Simulation summary

Within PET-OMat-S (machine-learned potential), tetragonal SrMnRuP2 in I-4m2, no. 119 (remark: not the ground state; without LO-TO splitting) is found to have an ω_max(Γ) of 375 cm-1.
orthorhombic BaSrAg4Ge2Si2 in Amm2, no. 38 ((001) plane strained biaxially by +4.5%, remaining dimensions unchanged) was studied in DFT-PBEsol (remark: without LO-TO splitting), where its ω_max(Γ) equals 273 cm-1.
Al5As2Sb3 in R3m was studied in MACE-MPA-0 (machine-learned potential) (remark: without LO-TO splitting), where its ω_max(Γ) equals 327 cm-1.
Within DFT-r2SCAN, rhombohedral Pd5In in R32, no. 155 (remark: without LO-TO splitting) is found to have an ω_max(Γ) of 202 cm-1.
rhombohedral In4NAs3 in R3m, no. 160 ((0001) plane strained biaxially by -2.4%, remaining dimensions unchanged) was studied in DFT-PBEsol (remark: without LO-TO splitting), where its ω_max(Γ) equals 499 cm-1.
Within PET-OMat-S (machine-learned potential), Ti2AgAl3 in Cmmm (remark: without LO-TO splitting) is found to have an ω_max(Γ) of 317 cm-1.
HfMoGe in Pnma (+0.5% uniaxial strain along [010]) was studied in DFT-PBEsol (remark: without LO-TO splitting), where its ω_max(Γ) equals 311 cm-1.
orthorhombic S (sulphur) in Cmme, no. 67 (at 0.5 gigapascals) was studied in HSE06+D3 (remark: without LO-TO splitting), where its ω_max(Γ) equals 776 cm-1. In experiments on S (Fddd) at ambient pressure, the highest zone-centre phonon is 476.8 cm⁻¹ (vibrational spectroscopy below 20 K).
Within DFT-PBEsol, cubic Zr6CuIn in Pm-3, no. 200 (remark: without LO-TO splitting) is found to have an ω_max(Γ) of 244 cm-1.
rhombohedral Cd4Zn3S6Se in R3m, no. 160 (biaxially strained by -0.5% in the (0001) plane) was studied in DFT-HSE06 (remark: without LO-TO splitting), where its ω_max(Γ) equals 333 cm-1.
Within DFT-r2SCAN, monoclinic CuCdAlS3 in Cm, no. 8 (remark: without LO-TO splitting) is found to have an ω_max(Γ) of 469 cm-1.
orthorhombic Ta3Nb in Cmcm, no. 63 was studied in PET-OMAD-S (machine-learned potential) (remark: without LO-TO splitting), where its ω_max(Γ) equals 189 cm-1.
tetragonal PbO2 (lead(IV) oxide) in I4/m, no. 87 (-4.5% uniaxial deformation along [110], cell otherwise fixed) was studied in DFT-PBEsol (remark: without LO-TO splitting), where its ω_max(Γ) equals 641 cm-1. When unstrained PbO2 (P42/mnm) is measured, the highest zone-centre phonon is 653 cm⁻¹ (Raman).
Within SevenNet-0 (machine-learned potential), VRh in Cmmm (+4.5% biaxial strain in the (100) plane, other dimensions held) (remark: without LO-TO splitting) is found to have an ω_max(Γ) of 233 cm-1.
orthorhombic Ba2Au4ZnGaIn2 in C222, no. 21 was studied in MACE-MPA-0 (machine-learned potential) (remark: without LO-TO splitting), where its ω_max(Γ) equals 135 cm-1.
monoclinic LiScBr4 in P2/m, no. 10 was studied in HSE06+D3 (remark: without LO-TO splitting), where its ω_max(Γ) equals 323 cm-1.
tetragonal Li2InGaSe4 in I-4, no. 82 (at 4.5 gigapascals) was studied in DFT-r2SCAN (remark: without LO-TO splitting), where its ω_max(Γ) equals 438 cm-1.
Within DFT-PBEsol, tetragonal Be2SSe in P-4m2, no. 115 (at 8 gigapascals) (remark: without LO-TO splitting) is found to have an ω_max(Γ) of 683 cm-1.
Within DFT-r2SCAN, rhombohedral CsRbSrSe2O8 in R3m, no. 160 (remark: without LO-TO splitting) is found to have an ω_max(Γ) of 910 cm-1.
Within rVV10, trigonal Te4As3PI4 in P3m1, no. 156 (+1.6% strain applied along the [1-100] axis) (remark: without LO-TO splitting) is found to have an ω_max(Γ) of 237 cm-1.
Within DFT-r2SCAN, tetragonal Hf2MoPd in P4/mmm, no. 123 (remark: without LO-TO splitting) is found to have an ω_max(Γ) of 206 cm-1.
Within PET-OMat-S (machine-learned potential), orthorhombic Cs3Au2I in Immm, no. 71 (-2% strain applied along the [001] axis) (remark: without LO-TO splitting) is found to have an ω_max(Γ) of 70 cm-1.
Within r2SCAN+rVV10, Ge2S3Se in Pm (remark: without LO-TO splitting) is found to have an ω_max(Γ) of 380 cm-1.
Within LC-ωPBE, monoclinic Ba2LaNbO6 in C2/m, no. 12 (+1% strain applied along the [100] axis) (remark: without LO-TO splitting) is found to have an ω_max(Γ) of 804 cm-1.
CdO in Fm-3m (-2.25% biaxial strain in the (110) plane) was studied in DFT-HSE06 (remark: without LO-TO splitting), where its ω_max(Γ) equals 312 cm-1. As measured, unstrained CdO (rocksalt, Fm-3m) has a highest zone-centre phonon of 262 cm⁻¹ (infrared measurements).
orthorhombic Y2NiSi in Amm2, no. 38 (same cell size and shape as Y2IrSi) was studied in DFT-r2SCAN (remark: without LO-TO splitting), where its ω_max(Γ) equals 299 cm-1.
Within DFT-r2SCAN, tetragonal Al4Nb7Mo in I4/mmm, no. 139 (remark: without LO-TO splitting) is found to have an ω_max(Γ) of 321 cm-1.
Within DFT-PBEsol, trigonal PbRuTeO6 in P312, no. 149 (at 10 gigapascals) (remark: without LO-TO splitting) is found to have an ω_max(Γ) of 660 cm-1.
trigonal InAl2P2As in P3m1, no. 156 was studied in GFN1-xTB (tight binding) (remark: without LO-TO splitting), where its ω_max(Γ) equals 419 cm-1.
Within Stillinger-Weber (force field), Cd3ZnSe3Te in Pm (remark: without LO-TO splitting) is found to have an ω_max(Γ) of 302 cm-1.
Within Tersoff (force field), rhombohedral Ge3Si11 in R3m, no. 160 (remark: without LO-TO splitting) is found to have an ω_max(Γ) of 522 cm-1.
Within PET-OMAD-S (machine-learned potential), AgGaO2 in I-42d (remark: without LO-TO splitting) is found to have an ω_max(Γ) of 713 cm-1. When AgGaO2 (3-layer polytype, R-3m) is measured, the highest zone-centre phonon is 674 cm⁻¹ (powder, Raman).